Calculated properties

Formula & Space group & Method & Result & expt. \\
\hline
L12 YPt$_{3}$ & - & optB86b-vdW & volume 17.2 Å³ per atom & volume 16.93 Å³/atom (diffraction) \\
beta-Ge$_{3}$N$_{4}$ & P6$_{3}$/m & vdW-DF-cx & energy of formation -0.17 eV per atom & Ge3N4 (phase not stated): formation enthalpy -15.1 kcal/mol (298 K) \\